We ran SOGGA11 on InAl7N5AsP2 [Pm] (uniaxial [010] strain of +2%) and found that its energy relative to the unstrained cell is 2.745 meV/atom and its uniaxial stress, positive in tension is 3.125 GPa.
When AgMgAlTe3 [Cm] is calculated with r2SCAN, the density is 4.713 g/cm³, the mean distance to the nearest neighbour is 2.669 Å, the lattice constant a is 14.85 Å, the lattice constant b is 4.428 Å, the lattice constant c is 6.443 Å and the β of the conventional cell is 115.6 °.
We ran PET-OMAD-S (machine-learned potential) on HfRuIrTl [F-43m] and found that its longitudinal speed of sound in a polycrystal is 4.357 km/s, its transverse speed of sound in a polycrystal is 2.267 km/s and its elastic Debye temperature is 295.1 K.
When Pd4PtAg4 [I4/mmm] (uniaxial [001] strain of -1%) is calculated with HSE06, the volume is 16.0 Å³/atom.
When Ag2ZnPbSe4 [I-42m] (P = 3 GPa) is calculated with r2SCAN, the density of states within about 0.2 eV of the Fermi level is 0.195 states/eV per atom.
When MnTl12 [Im-3] is calculated with PBEsol, the elastic constant C44 is 7.01 GPa, the largest spin moment on one atom is 4.209 μB, the Poisson's ratio (Hill average) is 0.401, the longitudinal speed of sound in a polycrystal is 2.012 km/s, the transverse speed of sound in a polycrystal is 0.817 km/s and the elastic Debye temperature is 91.27 K.
We ran HSE06 on MgPb2Zn2Se5 [I-4m2] and found that its theoretical band gap is 0.96 eV.
When SnZnSe2 [P63mc] is calculated with r²SCAN+rVV10, the density is 5.386 g/cm³, the mean distance to the nearest neighbour is 2.542 Å, the lattice constant a is 3.978 Å, the lattice constant c is 15.39 Å and the mean distance from the Se site to its first shell of neighbours is 2.591 Å.
We ran PET-MAD-S 1.6 (machine-learned potential) on LiHfNO [P-6m2] and found that its shear modulus (Hill average) is 78.11 GPa, its Young's modulus (Hill average) is 203.4 GPa, its elastic constant C11 is 248.5 GPa, its elastic constant C12 is 176.3 GPa, its elastic constant C13 is 59.13 GPa and its elastic constant C33 is 466.2 GPa.
We ran PBEsol on Ba2Mn2FeCoP4 [C222] and found that its lowest optical phonon at the zone centre (negative if imaginary) is 91.79 cm⁻¹.
When NbRuSi [P-6m2] is calculated with rMS-RPBEl, the theoretical band gap is 0.00 eV. As measured, NbRuSi (TiFeSi type, oI36, Ima2) has a band gap of 0 eV (a metal, no gap).
When Sn2Si3 [Imm2] is calculated with SOGGA11, the density of states within about 0.4 eV of the Fermi level is 0.201 states/eV per atom.
When InSiS3 [P-31m] (biaxially strained by +1% in the (0001) plane, cell otherwise fixed) is calculated with vdW-DF3-opt2 (remark: without LO-TO splitting), the highest zone-center phonon frequency is 562 cm-1.
When TiZrTaS6 [P3m1] is calculated with HSE06+D3(BJ), the theoretical band gap is 0.00 eV.
When ZrAgGa [P-6m2] is calculated with HSE06, the density of states within about 0.2 eV of the Fermi level is 0.455 states/eV per atom and the mean Fermi velocity is 5.053 10⁵ m/s.
We ran r2SCAN on Y3Zn2CdIn6 [C2/m] and found that its density of states within about 0.4 eV of the Fermi level is 0.333 states/eV per atom.
We ran PBEsol on strontium sulfate (SrSO4) [I41/amd] and found that its volume is 13.9 Å³/atom. In experiments on SrSO4 (Pnma), the volume is 12.79 Å³/atom (diffraction).
When AuCrS2 [R-3m] is calculated with r²SCAN50, the largest spin moment on one atom is 3.032 μB.
We ran HSE06+D3(BJ) on HfPtS3Se [Cm] and found that its volume is 20.1 Å³/atom.
When SrZn2Ge2 [C2/m] is calculated with PBEsol, the volume is 19.8 Å³/atom.
We ran HISS on In2Ga2S3Se [Cm] and found that its theoretical band gap is 2.24 eV.
When TiV2C2 [R-3m] is calculated with TPSS, the volume is 10.6 Å³/atom.
We ran PET-OMat-S (machine-learned potential) on delafossite copper scandium oxide [R-3m] (remark: without LO-TO splitting) and found that its highest zone-center phonon frequency is 576 cm-1.
When LaPtIn3 [I4mm] is calculated with HISS, the lowest optical phonon at the zone centre (negative if imaginary) is 40.68 cm⁻¹.
We ran r²SCAN+D3(BJ) on CdAlB4 [Immm] and found that its density of states within about 0.2 eV of the Fermi level is 0.135 states/eV per atom.
When SrMg7O8 [P3m1] is calculated with BEEF-vdW, the theoretical smallest direct gap is 3.146 eV.
We ran optB88-vdW on Sr2CN2F2 [P-3m1] (under uniaxial strain of +1% in the [1-100] direction, other dimensions fixed) (remark: without LO-TO splitting) and found that its highest zone-center phonon frequency is 2064 cm-1.
We ran r2SCAN on AgInSe2O8 [C2/m] and found that its mean electron effective mass is 0.41 m_e.
When chromium(II) sulfide (CrS) [P63/mmc] (constrained to the CrSe lattice) is calculated with HSE06, the theoretical band gap is 0.00 eV.
We ran AM05 on Mg3Sc2Ru [P4/mmm] and found that its volume is 20.6 Å³/atom.
We ran MACE-MPA-0 (machine-learned potential) on SrPb4Se2S3 [Immm] and found that its volume is 28.7 Å³/atom.
We ran HSE06 on KBr2 [C2/m] (+4.5% biaxial strain in the (100) plane, other dimensions held) and found that its lowest optical phonon at the zone centre (negative if imaginary) is 23.87 cm⁻¹.